Computed values

compound, symmetry, case, theory, bulk modulus B [GPa], measured
cooperite (PtS), -, -2% biaxial strain in the (001) plane, DFT-PBEsol, 160, -
InCuTe₂, "I4̄2d, #122", -, PET-OMAD-S (machine-learned potential), 48, bulk modulus = 36 GPa
NbTiH₄, "P4/mmm, #123", -, PET-OMAD-S (machine-learned potential), 158, -
AlScN₂, "P4/mmm, #123", -1% uniaxial strain along [110], DFT-PBEsol, 232, -
Cd₃BaF₈, "Pm3̄m, #221", -, PET-OMAD-S (machine-learned potential), 92, -
WNbC, "P4/nmm, #129", -, DFT-PBEsol, 295, -
TiN, Fm-3m, on the lattice of HfN, DFT-PBE, 104, "unstrained TiN (rock-salt, Fm-3m): bulk modulus = 318 GPa"
Sc₃LaP₄, "Pm3̄m, #221", -, DFT-PBEsol, 89, -
Al₅RuTi₂, "P4/mmm, #123", -, MACE-MPA-0 (machine-learned potential), 133, -
Ru₂CaGe₂, "I4/mmm, #139", -, DFT-PBEsol, 117, -
AlInPAs, "Pmm2, #25", -0.5% biaxial strain in the (001) plane, DFT-PBEsol, 71, -
W₂Ta, "I4/mmm, #139", -, DFT-PBEsol, 285, -
zinc-blende GaSb, "F4̄3m, #216", -2% uniaxial strain along [001], DFT-PBEsol, 54, "unstrained GaSb (zincblende, F-43m): bulk modulus = 56.3 GPa"
NiAs-type TiAs, P63/mmc, -, DFT-PBEsol, 127, -
Heusler SnNi₂Ti, -, at 6 GPa, PET-OMAD-S (machine-learned potential), 187, -
Mo₂TaCN₂, "P6̄m2, #187", -, PET-MAD-S 1.6 (machine-learned potential), 286, -